Calculated properties

At the r2SCAN+D3(BJ)-ATM level, C14H22CuN4 (P-1) (remark: doubtful) shows a hole eff. mass (directional harmonic avg.) of 7.710 m_e.
According to GAM, 4H-GaSe (+3% [1-100]/[11-20] shear strain) has a hole eff. mass (directional harmonic avg.) of 0.278 m_e. In experiments on GaSe (P63mc), the hole mass is 1.33 m_e (film, 2 layers, in the basal plane, room-temperature ARPES).
According to HLE16, C9H5N (P-1) (pressure: 2 GPa) (remark: doubtful) has a hole eff. mass (directional harmonic avg.) of 3.822 m_e.
According to DFT-PBEsol, Bi2Te3 (R-3c) has a hole eff. mass (directional harmonic avg.) of 0.704 m_e. Experimentally, Bi2Te3 (R-3m) has a hole mass of 0.2 m_e (300 K).
According to DFT-r2SCAN, Au2HgSiSSe3 (Cm) has a hole eff. mass (directional harmonic avg.) of 0.456 m_e and a median photon energy of the optical transitions of 4.420 eV.
At the LDA (VWN) level, CdGeO3 (R-3c) shows a hole eff. mass (directional harmonic avg.) of 1.836 m_e.
At the AM05 level, Sr4SbNBr2 (P2_1/m) shows a hole eff. mass (directional harmonic avg.) of 0.405 m_e.
According to vdW-DF3-opt2, Ga2AlB2N5 (R3m) (pressure: 6 GPa) has a hole eff. mass (directional harmonic avg.) of 0.725 m_e.
According to DFT (LDA), Li2AgF3 (P-3m1) (remark: doubtful) has a hole eff. mass (directional harmonic avg.) of 2.423 m_e.
At the PBEsol+D3 level, Mg4S2I3Br (Cm) (in the Mg4Se2I3Br lattice) shows a hole eff. mass (directional harmonic avg.) of 0.557 m_e.
According to MVS, POBr3 (Pmn2_1) (in the POCl3 lattice) has a hole eff. mass (directional harmonic avg.) of 1.546 m_e.
At the GLLB-SC level, CaHfN2 (Pmmn) shows a hole eff. mass (directional harmonic avg.) of 0.815 m_e.
According to TASK, CaIn2O4 (I4/mmm) has a hole eff. mass (directional harmonic avg.) of 1.728 m_e.
At the DFT-PBEsol level, Bi2S3 (P2_1/m) shows a hole eff. mass (directional harmonic avg.) of 0.660 m_e and a median photon energy of the optical transitions of 3.192 eV.
According to r2SCAN+D3(BJ), Ga3Se2S (P3m1) (+0.75% (0001) biaxial strain) has a hole eff. mass (directional harmonic avg.) of 0.349 m_e, a strain energy Es of 0.960 meV/atom and a mean in-plane stress (negative in compression) of 0.973 GPa.
According to DFT-HSE06, Si2H2Cl4 (P2_1/c) (remark: doubtful) has a hole eff. mass (directional harmonic avg.) of 6.295 m_e.
According to r2SCAN+D3(BJ), C4H9NO4Se (Pc) (pressure: 1 GPa) has a hole eff. mass (directional harmonic avg.) of 1.905 m_e.
At the DFT-r2SCAN level, ordered SrTe0.25Se0.75 (P4/mmm) shows a hole eff. mass (directional harmonic avg.) of 0.426 m_e.
According to optB88-vdW, C6H6IP (P21/m) (-1.6% uniaxial strain along [010]) has a hole eff. mass (directional harmonic avg.) of 2.848 m_e.
At the TPSS level, B8 MgTe (+1.5% (0001) biaxial strain) shows a hole eff. mass (directional harmonic avg.) of 0.301 m_e, a strain energy Es of 3.694 meV/atom and a mean in-plane stress (negative in compression) of 1.453 GPa.
According to DFT-PBEsol, Sc3InAlN5 (R3m) (biaxially strained by +1.5% in the (10-10) plane, cell otherwise fixed) has a hole eff. mass (directional harmonic avg.) of 0.560 m_e, a strain energy Es of 7.354 meV/atom and a mean in-plane stress (negative in compression) of 7.256 GPa.
At the DFT-PBEsol level, double perovskite LiLa2RuO6 (biaxially strained by +2.4% in the (001) plane, cell otherwise fixed) (remark: doubtful: the gap is so narrow that the bands may be inverted) shows a hole eff. mass (directional harmonic avg.) of 2.232 m_e.
According to DFT-r2SCAN, Sr3GeO (Pnma) (+1.5% biaxial strain in the (001) plane) has a hole eff. mass (directional harmonic avg.) of 0.230 m_e, a strain energy Es of 3.159 meV/atom and a mean in-plane stress (negative in compression) of 1.358 GPa.
At the DFT-r2SCAN level, BaSrLaTaO6 (Cm) (under uniaxial strain of -1.5% in the [001] direction) (remark: doubtful) shows a hole eff. mass (directional harmonic avg.) of 3.404 m_e.